Computed values

Q: What does hybrid DFT (HSE06) give for triclinic Hg$_2$InAlI$_4$ (space group P1)?
A: The volume per atom is 44.3 A^3/atom.

Q: What does MACE-MPA-0 (machine-learned potential) give for orthorhombic HgBe$_3$STe$_3$ (space group Amm2)?
A: The volume per atom is 23.7 A^3/atom.

Task: estimate the DFT (LDA) result for monoclinic BaSrScNbO$_6$ (space group Cm) (remark: doubtful: it includes the strain energy of another functional's geometry).
Answer: heat of formation -3.55 eV atom⁻¹

Task: estimate the DFT-PBEsol result for TiNbAl2 (space group Pmn21).
Answer: volume per atom 16.1 A^3/atom

Task: estimate the HSEsol result for RhPd2Sn (space group P4/mmm) (on the lattice of RhNi2Sn).
Answer: calculated energy gap 0.00 eV

Task: estimate the DFT (r2SCAN) result for orthorhombic RbNaAuBi (space group Ama2).
Answer: volume per atom 34.0 A^3/atom

Q: What does DFT-PBEsol give for cubic Sr$_2$AuP (space group Fm$\bar{3}$m)?
A: The volume per atom is 25.4 A^3/atom.

Task: estimate the DFT (r2SCAN) result for hexagonal Ba$_3$B$_2$Ti$_3$O$_{12}$ (space group P$\bar{6}$2m) (-0.8% biaxial strain in the (0001) plane).
Answer: lattice constant a 8.729 Å, unit-cell edge length c 3.838 Å, mass per unit volume 5.043 g/cm³, nearest-neighbor distance averaged over all atoms 1.802 Å, shortest center-to-vertex distance in the Ba coordination polyhedron 2.689 Å and maximum first-shell Ba–neighbour separation r$_{max}$ 3.279 Å
As measured, unstrained Ba3B2Ti3O12 (P-62m) has a = 8.738, c = 3.942 Å (diffraction).

Task: estimate the DFT-PBEsol result for cubic Ag$_3$Te (space group Pm$\bar{3}$m).
Answer: lattice constant a 4.246 Å, mass per unit volume 9.785 g/cm³ and nearest-neighbor distance averaged over all atoms 3.003 Å

Q: What does r2SCAN+D3(BJ) give for tetragonal CaGa$_2$SiN$_4$ (space group I$\bar{4}$2m) (at 3 GPa) (remark: without LO-TO splitting)?
A: The highest Γ-point phonon frequency is 867 1/cm.

Task: estimate the hybrid DFT (HSE06) result for HfRhIrSn (space group F-43m).
Answer: heat of formation -0.83 eV atom⁻¹

Task: estimate the PET-MAD-S 1.6+D3(BJ) (machine-learned potential) result for cubic CsRbKP (space group F$\bar{4}$3m) (remark: without LO-TO splitting).
Answer: highest Γ-point phonon frequency 129 1/cm

Task: estimate the DFT (LDA) result for tetragonal Cs$_2$SnCl$_2$I$_2$ (space group I4/mmm) (+1.6% biaxial strain in the (100) plane).
Answer: frequency of the lowest Γ-point optical mode (negative values denote imaginary frequencies) 25.87 1/cm

Task: estimate the DFT (r2SCAN) result for monoclinic Nb$_9$Fe$_2$Ru (space group C2/m).
Answer: lattice constant a 9.036 Å, cell length b 6.374 Å, unit-cell edge length c 7.122 Å, mass per unit volume 8.950 g/cm³, nearest-neighbor distance averaged over all atoms 2.743 Å and lattice parameter β (conventional cell) 108.4 °

Q: What does DFT (r2SCAN) give for InVO2 (space group R-3m)?
A: The volume per atom is 13.0 A^3/atom.

Task: estimate the DFT-PBEsol result for tetragonal AgAuZnGeTe$_4$ (space group I$\bar{4}$) (remark: without LO-TO splitting).
Answer: highest Γ-point phonon frequency 208 1/cm

Q: What does DFT (r2SCAN) give for tetragonal BeMg$_2$CdTe$_4$ (space group P$\bar{4}$2m)?
A: The direction-averaged hole mass m$_h$ (harmonic mean) is 0.410 m_0, the maximum phonon frequency at Γ (simulation cell) is 392.2 1/cm and the mixing energy relative to BeCd$_3$Te$_4$ and BeMg$_3$Te$_4$ in the P$\bar{4}$3m structure is -0.174 meV atom⁻¹.

Q: What does DFT-PBEsol give for A15 Mo$_3$Sn (space group Pm$\bar{3}$n) (+1.6% biaxial strain in the (110) plane, other dimensions held) (remark: without LO-TO splitting)?
A: The highest Γ-point phonon frequency is 231 1/cm.

Q: What does hybrid DFT (HSE06) give for orthorhombic Fr$_2$Mn$_2$Br$_5$Cl (space group Amm2) (remark: not the ground state)?
A: The maximum phonon frequency at Γ (simulation cell) is 241.5 1/cm, the maximum site-projected spin moment is 4.601 μB and the mixing energy relative to FrMnCl$_3$ and FrMnBr$_3$ in the P63/mmc structure is 1.152 meV atom⁻¹.

Q: What does DFT (r2SCAN) give for orthorhombic Ca$_2$SiGeO$_6$ (space group Pmc2$_1$) (remark: without LO-TO splitting)?
A: The highest Γ-point phonon frequency is 1013 1/cm.

Q: What does optB86b-vdW give for triclinic AgGeSiAs$_3$ (space group P1)?
A: The near-Fermi-level density of states (DOS, window half-width ≈ 0.4 eV) is 0.178 states/eV per atom.

Q: What does PET-OMat-S (machine-learned potential) give for rhombohedral GaAl$_3$As$_3$Sb (space group R3m)?
A: The heat of formation is -0.34 eV atom⁻¹.

Q: What does DFT-PBEsol give for rhombohedral Sr$_2$Pd$_3$In (space group R$\bar{3}$m)?
A: The heat of formation is -0.64 eV atom⁻¹.

Q: What does HISS+SOC give for cubic BeHg$_3$S$_4$ (space group P$\bar{4}$3m)?
A: The calculated energy gap is 1.87 eV.